DFT results

NbSi3C4 (P3m1, No. 156), vanadium dopant on a Nb site, 1-in-4 replacement | MS2 (remark: doubtful: it includes the strain energy of another functional's geometry) | substitution energy E_sub -0.68 eV
L11 CoPt (R-3m), (10-10) surface, 5.4 Å film | EAM (force field) | specific surface energy 2.64 J m⁻²
wurtzite AlN | RPBE | average volume per atom 10.8 Å³/atom [experiment: volume = 10.43 Å³/atom (diffraction)]
MgY2GeSb (Pmc21, No. 26) | r2SCAN+rVV10 (remark: doubtful: it includes the strain energy of another functional's geometry) | enthalpy of mixing ΔH_mix from the P4/mbm end members MgY2Ge2 and MgY2Sb2 70.03 meV atom⁻¹
MgS (P63mc), (10-10) surface, 3.5 Å film | RPBE | CBM depth below vacuum 1.99 eV
zinc-blende HgSe, (110) surface, film thickness 6.6 Å | DFT-PBE | ⟨dNN⟩ 2.653 Å | geometric slab thickness excluding atomic radii 4.747 Å | shortest interatomic distance 2.634 Å
Ge (R-3m, No. 166), neutral interstitial H atom (H_i), +2% biaxial (111) strain, 32-atom supercell, elemental reference states | DFT-PBE (remark: doubtful) | formation energy 1.15 eV
beta-GaSe, 2D form, 4L | DFT-r2SCAN | computed min. direct gap 1.622 eV [experiment: bulk GaSe (P63/mmc): smallest direct gap = 1.97 eV (powder, diffuse reflectance)]
Al5PAs4 (Imm2, No. 44), (100) surface, film thickness 8.0 Å | HSE06+D3(BJ) | CBM depth below vacuum 4.05 eV
InGaO2 (R3m), sheet, 3 layers | PET-MAD-S 1.6+D3(BJ) (machine-learned potential) | cleaving energy 0.62 J m⁻²
Sr2TiSnO6 (Fm-3m) | DFT (LDA) | static dielectric constant 45.8
Hf3N4 (Fd-3m, No. 227), neutral interstitial H atom (H_i), supercell size: 28 atoms, chemical potential limit: N-rich | DFT-PBEsol | formation energy 0.74 eV
TaNbCN (P3m1) | LAK | DOS within ~0.4 eV of EF 0.494 states/eV per atom
Ga2InPAs2 (I-4m2, No. 119) | DFT-PBEsol | heat of formation -0.27 eV atom⁻¹
Ga5P2As3 (Imm2, No. 44), (100) surface, film thickness 7.9 Å | PBEsol+D3(BJ) (remark: doubtful: it includes the strain energy of another functional's geometry) | specific surface energy 1.03 J m⁻²
Zr2TiS3Se3 (R3, No. 146), 2D form, 1 layer thick | DFT (LDA) (remark: doubtful) | CBM depth below vacuum 5.64 eV